Calculated properties

Formula	Symmetry	System	Theory	Bulk modulus [GPa]	experiment
Sc3BPb	Pm-3m	-	PET-OMAD-S (machine-learned potential)	80	-
Mg4Ag3Au	Im-3m	-	PET-OMAD-S (machine-learned potential)	72	-
tetragonal HfTaC2	P4/nmm	-	DFT (r2SCAN)	290	-
LaAgSb2	P4/nmm	at 4 GPa	PET-OMAD-S (machine-learned potential)	81	LaAgSb2 (P4/nmm) at ambient pressure: bulk modulus = 74 GPa (powder, synchrotron XRD in a diamond anvil cell)
V2WCN2	P3m1	-	DFT (r2SCAN)	358	-
rhombohedral RuAl6	R-3	-	PET-MAD-S 1.6 (machine-learned potential)	119	-
rock salt scandium monoantimonide	-	-	DFT (r2SCAN)	71	bulk modulus = 58 GPa
cubic Zr3TiNi4Sn4	P-43m	-	DFT-PBEsol	135	-
rhombohedral Ta2TiB6	R-3m	-	PET-OMAD-S (machine-learned potential)	252	-
B2 nickel monoaluminide	Pm-3m	-	DFT-PBEsol	174	bulk modulus = 158 GPa
antifluorite disodium telluride	-	+1.6% uniaxial strain along [110]	DFT-PBEsol	20	-
CsCl-type LiAg	-	-	DFT-PBEsol	52	-
cubic ordered ZnTe0.75Se0.25	P-43m	-	PET-OMAD-S (machine-learned potential)	51	-
cubic NbRu2Al	Fm-3m	-	PET-OMAD-S (machine-learned potential)	230	-
hexagonal ScCdGe	P63mc	-	SevenNet-l3i5 (machine-learned potential)	70	-
rock salt strontium sulphide	Fm-3m	+3.6% biaxial strain in the (001) plane	DFT-PBEsol	40	unstrained SrS (Fm-3m): bulk modulus = 58 GPa
LiAgIn2Te4	I-4	-	DFT-PBEsol	33	-
purple plague (AuAl2)	-	-	DFT-PBEsol	115	-
Rb2IBr	P4/mmm	-	DFT-PBEsol	12	-
Ba	Im-3m	at 3 GPa	DFT-PBEsol	16	Ba (bcc, Im-3m) at ambient pressure: bulk modulus = 10.3 GPa
cubic strontium dihydride (SrH2)	Fm-3m	-	DFT-PBEsol	38	SrH2 (P63/mmc): bulk modulus = 42.4 GPa (extrapolated to zero pressure from above about 7 GPa, at room temperature, by x-ray diffraction under compression, on a powder)
trigonal InAlPSb	P3m1	-	PET-OMAD-S (machine-learned potential)	57	-
PtAu	P4/mmm	-	DFT-PBEsol	226	-
cubic barium difluoride	Fm-3m	at 4 GPa	DFT-PBEsol	81	BaF2 (fluorite, Fm-3m) at ambient pressure: bulk modulus = 56.9 GPa (ultrasonics)
trigonal ordered Mg0.5Cd0.5Se	P3m1	-	DFT-PBEsol	50	-
rock salt potassium iodide	-	at 1 GPa	PET-OMAD-S (machine-learned potential)	18	KI (Fm-3m) at ambient pressure: bulk modulus = 12.2 GPa
layered lithium cobaltate	-	-	PET-OMAD-S (machine-learned potential)	156	bulk modulus = 149 GPa
trigonal RhAgCu2	P3m1	-	DFT-PBEsol	176	-
Ru2PtNi	P-6m2	-	DFT-PBEsol	301	-
hexagonal NbVC2	P-6m2	-	DFT-PBEsol	249	-
zircon-type lutetium vanadate	I41/amd	-	DFT-PBEsol	147	bulk modulus = 147 GPa (powder, high-pressure X-ray diffraction in methanol-ethanol)
cubic Hf3ScN4	Pm-3m	-	PET-OMAD-S (machine-learned potential)	242	-